First-principles data

compound; space group; case; theory; remark; result; observed
monoclinic Ag2CuSn; P21/m; (010) in-plane biaxial strain of -2.25%, no out-of-plane cell relaxation; SCAN; -; density of states within about 0.2 eV of the Fermi level 0.236 states/eV per atom; -
orthorhombic Al2ZrO5; Cmcm; -; MACE-MPA-0 (machine-learned potential); -; volume 12 Å³/atom; -
alpha-quartz SiO2; -; -; PET-OMAD-S (machine-learned potential); -; volume 13 Å³/atom; volume 12.54 Å³/atom (diffraction)
tetragonal ordered CdSe0.5Te0.5; P-4m2; -; GGA-PBE; -; formation energy -0.5 eV/atom; -
cubic ZnS; -; -; GGA-PBEsol; -; "lattice constant a 5.356 Å; density 4.211 g/cm³; mean distance to the nearest neighbour 2.319 Å; shortest distance from Zn to its first shell of neighbours 2.319 Å; longest distance from Zn to its first shell of neighbours 2.319 Å"; a = 5.41 Å (quoted from Landolt-Börnstein), density 4.088 g/cm³ (sphalerite, at STP)
GaAl6P7; I-4m2; -; PET-OMat-S+D3(BJ) (machine-learned potential); without LO-TO splitting; highest zone-center phonon 491 cm-1; -
Bi2Te3; R-3m; +1.5% biaxial strain in the (0001) plane, other dimensions held; PBE+D3(BJ); -; "mean distance to the nearest neighbour 3.122 Å; shortest distance from Bi to its first shell of neighbours 3.087 Å; longest distance from Bi to its first shell of neighbours 3.262 Å"; -
tetragonal MnCoNi6; P4/mmm; -; MACE-MPA-0 (machine-learned potential); -; elastic constant C44 127.9 GPa; -
orthorhombic ordered TaSi0.5Ge0.5; Pmmm; -; GGA-PBE; -; volume 16 Å³/atom; -
monoclinic ordered Ga0.6Al0.4P0.8As0.2; Cm; under uniaxial strain of +3% in the [001] direction; GGA-PBEsol; doubtful; electron effective mass 0.35 m_e; -
wurtzite BeTe; -; -0.75% isotropic strain within the (0001) plane; vdW-DF-C09; -; "energy relative to the unstrained cell 1.680 meV/atom; mean in-plane stress, positive in tension -1.638 GPa"; -
orthorhombic GeF2; P212121; -1.5% isotropic strain within the (100) plane; DFT-LDA; -; volume 14 Å³/atom; unstrained GeF2 (P212121): volume 16.73 Å³/atom (diffraction)
tetragonal Sr3CoFe2O6; P4/mmm; -; DFT-LDA; -; magnetic moment 0.6 μB/atom; -
cubic Li2CuSb; Fm-3m; -; PET-MAD-S 1.6 (machine-learned potential); -; volume 16 Å³/atom; -
orthorhombic CrFePtNi; Pmm2; -0.75% isotropic strain within the (100) plane; MACE-MPA-0 (machine-learned potential); -; volume 13 Å³/atom; -
tetragonal SnSi2C3; I-4m2; (001) in-plane biaxial strain of +2.4%, no out-of-plane cell relaxation; DFT-LDA; -; calculated band gap 1.3 eV; -
orthorhombic Ti2CoNiSi2; Amm2; -; MACE-MPA-0 (machine-learned potential); -; volume 13 Å³/atom; -
hexagonal ordered W0.5Mo0.5SeTe; P-6m2; +1.2% isotropic strain within the (0001) plane; PBEsol0; doubtful: it includes the strain energy of another functional's geometry; energy relative to the unstrained cell 8.631 meV/atom; -
CrSe2; P63/mmc; +1% biaxial strain in the (0001) plane; DFT-LDA; -; volume 18 Å³/atom; -
Li2TaNbO6; C2; -; GGA-PBEsol; -; volume 12 Å³/atom; -
c-BP; -; +1.6% isotropic strain within the (001) plane; GGA-PBE; -; static dielectric constant 9; unstrained BP (F-43m): static permittivity 11
tetragonal HfAgGa2; P4/mmm; +3% isotropic strain within the (001) plane; r²SCAN; -; "lattice constant a 4.301 Å; lattice constant c 3.804 Å; density 10.05 g/cm³; mean distance to the nearest neighbour 2.871 Å; shortest distance from Hf to its first shell of neighbours 2.871 Å; longest distance from Hf to its first shell of neighbours 3.041 Å"; -
rhombohedral ordered MgSn0.5Ge0.5O3; R3; under uniaxial strain of +0.8% in the [1-100] direction; rigid-ion Morse (force field); -; "energy relative to the unstrained cell 0.541 meV/atom; uniaxial stress, positive in tension 2.030 GPa"; -
Cd4Zn2S3Se3; P3m1; -; PET-OMAD-S (machine-learned potential); -; elastic constant C44 16.24 GPa; -